Compound & Space group & Case & Theory & Remark & Result & measured \\
\hline
ScNi2 & Fd-3m & - & DFT-r2SCAN & - & density of states N(E) averaged over approximately E$_{F}$ ± 0.2 eV 0.657 states/eV per atom & - \\
rhombohedral KNbO3 & R3m & -1.5% biaxial strain in the (0001) plane & RPBE & - & V/N 14 Å3/atom & unstrained KNbO3 (P4mm): volume = 12.98 Å³/atom (diffraction) \\
HfSiO & P4/nmm & - & DFT-PBEsol & - & V/N 13 Å3/atom & - \\
intermetallic Mg$_{4}$TlAg$_{3}$ & Im$\bar{3}$m & - & PET-OMAD-S (machine-learned potential) & - & bulk modulus 59 GPa & - \\
CsCl-type LiHg & Pm-3m & - & LAK & - & density of states N(E) averaged over approximately E$_{F}$ ± 0.2 eV 0.340 states/eV per atom; average Fermi velocity 11.15 10⁵ m/s & - \\
MgAgAs-type PtTiGe & - & - & GW (G0W0@PBE) & - & computed lowest direct bandgap 2.232 eV & - \\
intermetallic WV$_{2}$ & Fd$\bar{3}$m & lattice parameters set to TaV$_{2}$ values & PW91 & - & density of states N(E) averaged over approximately E$_{F}$ ± 0.2 eV 0.566 states/eV per atom & - \\
ZnSiN$_{2}$ & P3m1 & - & PET-OMat-S (machine-learned potential) & - & bulk modulus 162 GPa & - \\
beta-MoB$_{2}$ & - & under biaxial strain of +0.5% in the (0001) plane & DFT-PBEsol & - & V/N 9 Å3/atom & unstrained MoB2 (P6/mmm): volume = 8.36 Å³/atom (diffraction) \\
hexagonal ZnS & - & +2.25% (0001) biaxial strain, out-of-plane dimension fixed & PET-OMat-S (machine-learned potential) & - & min. optical phonon freq. at Γ (imag. as negative) 73.38 cm-1 & - \\
Cs$_{2}$RbI$_{3}$ (cesium rubidium iodide) & P$\bar{3}$m1 & - & DFT-PBEsol & - & linear birefringence (e-ray index minus o-ray index) 0.001 & - \\
zinc-blende GaSb & F$\bar{4}$3m & ε_[001] = +2%, uniaxial & SevenNet-l3i5+D3(BJ) (machine-learned potential) & - & V/N 28 Å3/atom & - \\
BN & F-43m & at 10 GPa & MS2 & - & computed band gap 5.0 eV & BN (cubic, F-43m) at ambient pressure: band gap = 6.4 eV \\
Si3HfCN3 & P4mm & - & DFT-PBE & doubtful: it includes the strain energy of another functional's geometry & E$_{f}$ -0.3 eV atom⁻¹ & - \\
intermetallic TaPd$_{2}$ & Immm & - & PET-OMAD-S (machine-learned potential) & without LO-TO splitting & highest phonon wavenumber at q = 0 (without LO–TO splitting) 205 cm-1 & - \\
zinc-blende AlP & F$\bar{4}$3m & ε_[001] = +1.6%, uniaxial & r²SCAN+D4 & - & V/N 20 Å3/atom & - \\